Compound, Space group, Case, Functional, Atomic volume [A^3/atom], expt.
Ga4Ag2YCa, "Amm2, no. 38", "ε_[100] = -3%, uniaxial", DFT-PBEsol, 18.8, -
BiLaRb2S4, "P2/m, no. 10", at 2 GPa, SevenNet-l3i5 (machine-learned potential), 28.8, -
YbKBr3, "Pm-3m, no. 221", -, DFT-r2SCAN, 35.0, -
C10Cl8, "P2_1/c, no. 14", -, vdW-DF3-opt2, 17.5, "volume = 17.53 Å³/atom (100 K, diffraction)"
TaSi2, "C2/m, no. 12", "ε_[001] = -1%, uniaxial", PET-OMAD-S (machine-learned potential), 15.8, unstrained TaSi2 (P6422): volume = 14.47 Å³/atom (diffraction)
Al2Cu12MgLi, "Imm2, no. 44", -0.8% (010) biaxial strain, DFT-PBEsol, 12.0, -
Al3In4As6Sb, "R3m, no. 160", -, PET-OMAD-S (machine-learned potential), 26.7, -
SbGa3N2P2, "P3m1, no. 156", -, DFT-PBEsol, 16.1, -
CaAl2Sb2, R-3m, -, DFT-r2SCAN, 28.6, -
PbSiGe2, "Pmm2, no. 25", -0.75% (001) biaxial strain, DFT-HSE06, 25.8, -
ZnHg3Cd2Te6, "Cm, no. 8", at 4 GPa, DFT-PBEsol, 30.8, -
Sn3ZrS5Te3, "P3m1, no. 156", at 0.5 GPa, rev-vdW-DF2, 25.7, -
Sn4InCo2Au, "P-3m1, no. 164", -, DFT-r2SCAN, 20.3, -
Ta4Zr, "Fmmm, no. 69", -, DFT-r2SCAN, 18.9, -
MnAs, "P6_3/mmc, no. 194", -, PET-OMat-S (machine-learned potential), 15.8, MnAs (Pnma): volume = 16.73 Å³/atom (diffraction)
Lu6TeO12, R-3, -, DFT-r2SCAN, 12.9, -